- rhombohedral barium metatitanate: SCAN calculated smallest direct gap 3.099 eV; vs lab value: BaTiO3 (tetragonal, P4mm): smallest direct gap 3.13 eV (single crystal, 298 K, from k^2 extrapolation, optical absorption edge)
- CdCs₂O₂ in I4/mmm: DD-RSH-CAM calculated smallest direct gap 4.641 eV
- Hf₂GeS₄Se₂ in Cm, -1.5% strain along [010], no Poisson relaxation: B3LYP calculated smallest direct gap 1.598 eV
- ordered In₀.₆Al₀.₄P₀.₄Sb₀.₆ in R3m: HISS calculated smallest direct gap 0.401 eV
- hexagonal tungsten silicide in P6₂22, -0.5% [1-100] uniaxial strain: sX-LDA calculated smallest direct gap 0.943 eV
- ordered Cd₀.₅Hg₀.₅Se in Pmn2₁: HISS+SOC calculated smallest direct gap 0.809 eV
- BiHgLiF₆ in P3: HSE06 hybrid DFT calculated smallest direct gap 5.495 eV
- TaNa₂RbSe₄ in I-42m, at p = 4 GPa: SCAN+rVV10 calculated smallest direct gap 2.285 eV
- tetragonal BaO2 in I4/mmm, +2.4% shear strain between [001] and [110]: PBEsol0 calculated smallest direct gap 4.439 eV
- YLaCN₂O₂ in P3m1: GW (G₀W₀@PBE) calculated smallest direct gap 5.160 eV
- ZnAl2SnO6 in P-3m1: HSE06+D3(BJ) calculated smallest direct gap 0.527 eV
- AgScTe₂ in P-3m1: PBE0 calculated smallest direct gap 2.359 eV
- Tl₂MgSe₄ in P-42m: HSE06 hybrid DFT calculated smallest direct gap 1.034 eV
- BaS3 in P-421m, +1% biaxial strain in the (001) plane: HSE06 hybrid DFT calculated smallest direct gap 2.504 eV, energy relative to the unstrained cell 1.117 meV/atom, mean in-plane stress, positive in tension 0.791 GPa; vs lab value: BaS3 (P-421m): optical gap 2.6 eV (give or take 0.1, at room temperature, from a Tauc plot of transmittance, on a polycrystalline film)
- NaRhSe2 in R3m, on the lattice of AgRhSe2: HSE06 hybrid DFT calculated smallest direct gap 2.001 eV
- Cs2LiAlCl6 in Fm-3m, at 1.5 GPa: HSE06 hybrid DFT calculated smallest direct gap 5.409 eV
- VCdAgSO₃ in P1, fixed AgZnVSO₃ cell: r²SCANh calculated smallest direct gap 2.597 eV
- Sr₂SH₂ in I4/mmm, fixed Ba₂SH₂ cell: DD-RSH-CAM calculated smallest direct gap 3.871 eV
- 2H-tungsten(IV) selenide in P6₃/mmc, +6.75% shear deformation between [1-100] and [11-20]: HSE06+D3 calculated smallest direct gap 2.017 eV, energy relative to the unstrained cell 24.82 meV/atom, shear stress 5.788 GPa; vs lab value: unstrained WSe2 (2H, P63/mmc): smallest direct gap 1.78 eV (single crystal, 117 K, A exciton series limit, n = 2 to 5, thickness above 200 nm, exciton absorption series)
- 10H-carborundum in P3m1, biaxially strained by +0.5% in the (10-10) plane: TASK calculated smallest direct gap 3.918 eV; vs lab value: unstrained SiC (3C, F-43m): smallest direct gap 6.0 eV (298 K)
- GaAcF₆ in R-3m, at p = 4 GPa: TASK calculated smallest direct gap 9.341 eV
- Al₂AuAgO₄ in P-6m2, at p = 5 GPa: HSE06 hybrid DFT calculated smallest direct gap 2.618 eV
- SnAgCsCl₆ in P312, +4.5% shear deformation between [11-20] and [1-100]: HSE06 hybrid DFT calculated smallest direct gap 3.306 eV
- Ge3TiO8 in P2/m, on the lattice of Ge3SiO8: r2SCAN meta-GGA calculated smallest direct gap 2.057 eV